Computed values

rhombohedral InCd3ScO6 in #160, Na substituting for Cd (site 2 of 3), substitution level 1/12 by r2SCAN -> substitution energy 0.98 eV
rhombohedral NiCoMo2Si2 in #160, Sn substituting for Si (4-fold site), substitution level 1/8 by r2SCAN -> substitution energy 0.85 eV
tetragonal Ti2Zr5N7 in #139 by GAM -> DOS within ~0.4 eV of EF 0.412 states/eV per atom
tetragonal Cu2CeSi2 in #139 by r2SCAN -> average volume per atom 16.1 A^3/atom; vs experimental value: volume 16.59 Å³/atom (198 K, diffraction)
tetragonal Rh5IrS8 in #119, neutral Rh-on-S antisite (next to 1 Ir and 3 Rh), simulation box of 28 atoms by HSE06 -> calculated ε(lowest unoccupied) − ε(highest occupied) 0.000 eV
Hf5Si4 in P63/mcm, As substituting for Si (8-fold site), 12.5% As by r²SCAN+SOC -> DOS within ~0.4 eV of EF 0.371 states/eV per atom
tetragonal InNb3 in #123, (110) facet, t_film = 7.2 Å by HSE12s -> E_vac − EF 4.63 eV
monoclinic ordered In2Se0.25S0.75 in #8 by r2SCAN -> formation energy per atom -0.42 eV/atom
monoclinic Hf3Ca2O8 in #12 by r2SCAN -> effective mass of electrons 0.99 m_e
hexagonal ZnMgSSe in #186, (10-10) facet, t_film = 3.5 Å by HLE16 -> calculated Eg (direct) 3.939 eV
orthorhombic SnGeTe3 in #46 by MACE-MPA-0 (machine-learned potential) (remark: doubtful: it relaxed to a cell whose proportions differ from the given one's by over 8%) -> formation energy per atom -0.13 eV/atom
Mn in Pm-3n by HSE06 -> calculated band gap Eg 0.00 eV; vs experimental value: Mn (P4132): band gap 0 eV (a metal, no gap)
tetragonal Zn2GeTe4 in #121 by r²SCAN50 -> calculated max. energy gap near EF 3.515 eV, calculated ε(lowest unoccupied) − ε(highest occupied) 3.515 eV
8H-SiC, Zn substituting for Si (site 4 of 4), Zn doping level: 3.12% by r2SCAN -> unit-cell parameter a 3.080 angstrom, c-axis length 20.23 angstrom, average bond length at the dopant site (4 nearest neighbors) 2.047 angstrom, relative change in volume per atom 0.657 %
monoclinic TiZrSe3Te in #6, neutral vacancy on the Se sublattice (site 3 of 6), simulation box of 24 atoms by HSE06+D3(BJ) -> DOS within ~0.4 eV of EF 0.326 states/eV per atom
hexagonal SnMo2WS8 in #187, neutral vacancy on the S sublattice (site 3 of 4), simulation box of 48 atoms by PBEsol+DMFT -> largest lasting magnetic moment of any d shell in the paramagnetic regime 0.153 μB, largest equal-time local magnetic moment of any d shell 1.781 μB